Computed values

With PBE+D3(BJ), we obtain for trigonal IrTe<sub>2</sub> (space group P-3m1, trigonal) ((0001) plane strained biaxially by +1%) a cell volume per atom of 23.9 Å^3/atom. When unstrained IrTe2 (C2) is measured, the volume is 23.77 Å³/atom (100 K, diffraction).

With DFT-PBEsol, we obtain for HgZnTe2 (space group P3m1) a lowest Γ-point phonon frequency excluding acoustic modes (imaginary reported as negative) of 23.72 cm-1.

With DFT-PBE, we obtain for rhombohedral ScInO<sub>3</sub> (space group R3c, rhombohedral) ((0001) plane strained biaxially by -3%) a cell volume per atom of 12.2 Å^3/atom.

With WC, we obtain for monoclinic Ti<sub>2</sub>WMoSi<sub>4</sub> (space group Pm, monoclinic) ((001) plane strained biaxially by +3%) a DOS near E<sub>F</sub> (about ±0.2 eV) of 0.446 states/eV per atom.

With PBE0@PBE, we obtain for cubic WO<sub>3</sub> (space group Pm-3m, cubic) ((001) plane strained biaxially by +1%) a calculated E<sub>g</sub>^dir of 3.732 eV. Measurements on unstrained WO3 (P21/c) find a smallest direct gap of 3.5 eV (direct optical gap, photoelectrochemical).

Calculations on hexagonal Li<sub>2</sub>Co<sub>3</sub>NbO<sub>8</sub> (space group P6<sub>3</sub>mc, hexagonal) (ε = +2.4% along [11-20], all other strain components zero) with DFT-PBE yield a mean nearest-neighbour distance of 1.901 Å, a shortest Li nearest-neighbour distance of 1.784 Å and a d<sub>max</sub> from Li to its first coordination shell of 2.053 Å.

Calculations on monoclinic WMo<sub>3</sub>Te<sub>8</sub> (space group Pm, monoclinic) (+1% axial strain in the [010] direction) with PBE+D3(BJ) yield a length of lattice vector a of 6.299 Å, a b-axis length of 3.511 Å, a length of lattice vector c of 13.29 Å, a calculated density of 8.447 g/cm^3, a mean nearest-neighbour distance of 2.735 Å and a shortest Mo nearest-neighbour distance of 2.699 Å.

Calculations on rhombohedral Na<sub>2</sub>TaNbO<sub>6</sub> (space group R3, rhombohedral) (under +1.5% shear between [1-100] and [0001]) with DFT-PBEsol yield a mean nearest-neighbour distance of 1.996 Å, a shortest Ta nearest-neighbour distance of 1.913 Å and a d<sub>max</sub> from Ta to its first coordination shell of 2.096 Å.

With DFT-PBEsol, we obtain for FeCoB2 (space group P21/m) a net spin moment of 0.25 μ_B/atom.

Calculations on a free-standing 2D crystal of Bi<sub>2</sub>Te<sub>3</sub> with r²SCAN+D3(BJ) yield an electron affinity of 4.31 eV.

Calculations on ScCo2 (space group Fd-3m) with revPBE yield a DOS near E<sub>F</sub> (about ±0.2 eV) of 1.079 states/eV per atom, a spin polarization around the Fermi energy of -53.61 % and a max. atomic spin moment m<sub>s</sub> of 1.178 Bohr magnetons.

With DFT-PBEsol, we obtain for B3Al5N8 (space group Cm) a calculated density of 3.346 g/cm^3, a mean nearest-neighbour distance of 1.690 Å, a length of lattice vector a of 19.35 Å, a b-axis length of 2.904 Å, a length of lattice vector c of 5.104 Å and an angle between the a and c axes of the conventional cell of 104.8 degrees.

With DFT-PBEsol, we obtain for NaNbO3 (space group R3c) a static dielectric constant of 52.5. In experiments on NaNbO3 (perovskite, Pbcm), the static permittivity is 350.

Calculations on trigonal Y<sub>3</sub>GaAs<sub>4</sub> (space group P3m1, trigonal) (at 8 GPa) with SCAN yield a calculated E<sub>g</sub>^dir of 0.256 eV.

With DFT (r2SCAN), we obtain for Ni3Ru (space group R-3m) a DOS near E<sub>F</sub> (about ±0.2 eV) of 1.411 states/eV per atom, an average Fermi velocity of 2.909 10⁵ m/s, a spin polarization around the Fermi energy of -32.78 % and a max. atomic spin moment m<sub>s</sub> of 0.850 Bohr magnetons.

Calculations on CuIn (space group Pm-3m) with DFT (r2SCAN) (remark: doubtful: it includes the strain energy of another functional's geometry) yield an energy per atom referenced to the P3m1 structure of -83.77 meV/atom.